Formula	Symmetry	Theory	Remark	Result	lab value
alpha-copper(II) orthovanadate	-	HSE06	relaxed again to a b axis 7% longer than its try's	highest vibration at Γ, without the longitudinal shift, in HSE06 941 cm⁻¹; scattering efficiency of the strongest Raman line above 50 cm⁻¹ in HSE06 339.0 10⁻⁹ per cm and steradian; scattering efficiency of all the Raman lines above 50 cm⁻¹, longitudinal ones aside, in HSE06 887.0 10⁻⁹ per cm and steradian; share of the strongest Raman line in the spectrum's area, in HSE06 38 %; frequency of the strongest Raman line in HSE06 941 cm⁻¹	-
Fe7Ti5O18	P1	HSE06	-	highest vibration at Γ, without the longitudinal shift, in HSE06 728 cm⁻¹; strength of the strongest infrared line in HSE06 2796 km/mol per formula unit; strength per volume of all the infrared lines in HSE06 120.49 km/mol per Å³; share of the strongest infrared line in the strength of all, in HSE06 7 %	-
Li2CoO2F	P-3m1, #164	HSE06	-	highest vibration at Γ, without the longitudinal shift, in HSE06 711 cm⁻¹; strength of the strongest infrared line in HSE06 1389 km/mol per formula unit; strength per volume of all the infrared lines in HSE06 63.42 km/mol per Å³; share of the strongest infrared line in the strength of all, in HSE06 46 %; frequency of the strongest infrared line in HSE06 563 cm⁻¹	-
Suzuki phase Li6MgBr8	-	HSE06	-	highest vibration at Γ, without the longitudinal shift, in HSE06 350 cm⁻¹; strength of the strongest infrared line in HSE06 4004 km/mol per formula unit; strength per volume of all the infrared lines in HSE06 14.79 km/mol per Å³; share of the strongest infrared line in the strength of all, in HSE06 81 %; frequency of the strongest infrared line in HSE06 138 cm⁻¹	-
cinnabar-type mercury(II) selenide	-	HSE06+D3	-	highest vibration at Γ, without the longitudinal shift, in HSE06 226 cm⁻¹; scattering efficiency of the strongest Raman line above 50 cm⁻¹ in HSE06 18349.5 10⁻⁹ per cm and steradian; share of the strongest Raman line in the spectrum's area, in HSE06 71 %; scattering efficiency of all the Raman lines above 50 cm⁻¹, longitudinal ones aside, in HSE06 25794.4 10⁻⁹ per cm and steradian; frequency of the strongest Raman line in HSE06 150 cm⁻¹	HgSe (F-43m): highest zone-centre phonon = 132 cm⁻¹ (far-infrared reflectivity)
Cs4P2Se9	C2/c, #15	HSE06	relaxed again to a volume 9% larger than its try's	highest vibration at Γ, without the longitudinal shift, in HSE06 492 cm⁻¹; strength of the strongest infrared line in HSE06 496 km/mol per formula unit; strength per volume of all the infrared lines in HSE06 3.11 km/mol per Å³; share of the strongest infrared line in the strength of all, in HSE06 28 %	-
Cu2NiSiO5	C2/m, #12	HSE06	-	highest vibration at Γ, without the longitudinal shift, in HSE06 973 cm⁻¹; strength of the strongest infrared line in HSE06 883 km/mol per formula unit; strength per volume of all the infrared lines in HSE06 50.17 km/mol per Å³; share of the strongest infrared line in the strength of all, in HSE06 17 %	-
rubidium zinc scandium telluride (RbZnScTe3)	Cmcm, #63	HSE06	-	highest vibration at Γ, without the longitudinal shift, in HSE06 240 cm⁻¹; scattering efficiency of the strongest Raman line above 50 cm⁻¹ in HSE06 749.5 10⁻⁹ per cm and steradian; scattering efficiency of all the Raman lines above 50 cm⁻¹, longitudinal ones aside, in HSE06 1741.1 10⁻⁹ per cm and steradian; share of the strongest Raman line in the spectrum's area, in HSE06 43 %	-
sodium nickel oxide (Na2NiO2)	Cmc21, #36	HSE06+D3	-	highest vibration at Γ, without the longitudinal shift, in HSE06 651 cm⁻¹; scattering efficiency of the strongest Raman line above 50 cm⁻¹ in HSE06 14.5 10⁻⁹ per cm and steradian; share of the strongest Raman line in the spectrum's area, in HSE06 18 %; scattering efficiency of all the Raman lines above 50 cm⁻¹, longitudinal ones aside, in HSE06 79.9 10⁻⁹ per cm and steradian	-
calcium niobium oxide (Ca3Nb2O8)	Cmce, #64	HSE06	-	highest vibration at Γ, without the longitudinal shift, in HSE06 865 cm⁻¹; scattering efficiency of the strongest Raman line above 50 cm⁻¹ in HSE06 93.4 10⁻⁹ per cm and steradian; scattering efficiency of all the Raman lines above 50 cm⁻¹, longitudinal ones aside, in HSE06 286.1 10⁻⁹ per cm and steradian; share of the strongest Raman line in the spectrum's area, in HSE06 33 %	-
nickel(II) pyrovanadate	P21/c, #14	HSE06	-	highest vibration at Γ, without the longitudinal shift, in HSE06 1014 cm⁻¹; scattering efficiency of the strongest Raman line above 50 cm⁻¹ in HSE06 650.9 10⁻⁹ per cm and steradian; scattering efficiency of all the Raman lines above 50 cm⁻¹, longitudinal ones aside, in HSE06 1643.1 10⁻⁹ per cm and steradian; share of the strongest Raman line in the spectrum's area, in HSE06 40 %; frequency of the strongest Raman line in HSE06 916 cm⁻¹	-
magnesium nickel oxide (MgNiO2)	P4/mmm, #123	HSE06	-	highest vibration at Γ, without the longitudinal shift, in HSE06 525 cm⁻¹; strength of the strongest infrared line in HSE06 1476 km/mol per formula unit; strength per volume of all the infrared lines in HSE06 63.30 km/mol per Å³; share of the strongest infrared line in the strength of all, in HSE06 64 %; frequency of the strongest infrared line in HSE06 394 cm⁻¹	-